MACE-MPA-0 (machine-learned potential) run on ordered MgSe0.5Te0.5 (#160) finished: average volume per atom = 30.6 Å^3/atom
PET-MAD-S 1.6+D3(BJ) (machine-learned potential) run on rutile magnesium fluoride, biaxial ε∥ = +1%, (001) plane finished: average volume per atom = 10.8 Å^3/atom [experimental value: unstrained MgF2 (P42/mnm): volume = 10.87 Å³/atom (diffraction)]